First-principles data

formula	symmetry	case	functional	remark	result	observed
KCrO2	P63/mmc	-	GGA-PBEsol	not the ground state	volume 11.8 Å³/atom	KCrO2 (R-3m): volume 11.97 Å³/atom (diffraction)
GeNi5PtSi5	Pm, #6	neutral Ni vacancy (V_Ni) (site 1 of 5), 24-atom supercell, elemental reference states	PET-OMat-S (machine-learned potential)	-	defect formation energy 1.94 eV	-
Ga5N3P2	R3m, #160	Eu at the Ga position (Eu_Ga) (site 3 of 5), 1-in-15 replacement	GGA-PBEsol	-	net spin moment of the cell 6.505 μB; largest spin moment on one atom 6.316 μB	-
Ag6F8Sr	R-3, #148	neutral F vacancy (V_F) (7-fold site), 30-site supercell	GGA-PBEsol	-	mean outward shift of the defect site's first shell of neighbours -0.255 Å; largest shift of a host atom 0.480 Å	-
IORb3	P63/mmc, #194	-	r²SCAN	-	lattice constant a 7.782 Å; lattice constant c 6.990 Å	-
Bi4CdGa4S	R3m, #160	-	PET-OMAD-S (machine-learned potential)	-	energy of formation -0.06 eV/atom	-
WAlO4	Cmmm	-	r²SCAN+rVV10	-	volume 9.8 Å³/atom	WAlO4 (C2/m): volume 9.78 Å³/atom (diffraction)
Fe2HfO9Sr3	P-3m1, #164	neutral Fe vacancy (V_Fe), 45-site supercell	HSE	-	calculated widest gap near the Fermi level 0.344 eV; calculated gap between filled and empty levels 0.000 eV; net spin moment of the cell 16 μB; largest spin moment on one atom 3.174 μB	-
TiMoAl6	P4/mmm	neutral Al-on-Mo antisite, 32-atom cell	r²SCAN-L	-	density of states within about 0.4 eV of the Fermi level 0.347 states/eV per atom	-
Ag8Ba3Ga3	P-1, #2	neutral Ba vacancy (V_Ba) (18-fold site), 28-site supercell	r²SCAN+SOC	-	density of states within about 0.4 eV of the Fermi level 0.428 states/eV per atom	-
Br2Li4NNa(11-20) surface	R-3m, #166	9.5 Å slab	HSE	-	ionization energy 3.97 eV	-
AsGa8N2P3Sb2	C2, #5	-	HSE	-	energy of mixing from Ga4NAs2Sb and Ga4NP2Sb in the I-42m structure 1.046 meV/atom	-
La3TlC	Pm-3m	-	HSEsol	-	density of states within about 0.4 eV of the Fermi level 0.489 states/eV per atom	-
GaAl5PAs5	Pmm2	Sb substituting for P, 1 in 4	r²SCAN	-	lattice constant a 4.010 Å; lattice constant b 4.012 Å; lattice constant c 16.99 Å; mean distance from the doped site to its 4 nearest neighbours 2.601 Å; change in volume per atom 1.499 %	-
ordered In0.5Ga0.5As	R-3m, #166	Si at the Ga position (Si_Ga), 1-in-7 replacement	r²SCAN	-	density of states within about 0.4 eV of the Fermi level 0.453 states/eV per atom	-
MgPb2S2Se(11-20) surface	P-3m1, #164	8.1 Å slab	GGA-PBEsol	-	surface energy 0.37 J/m2	-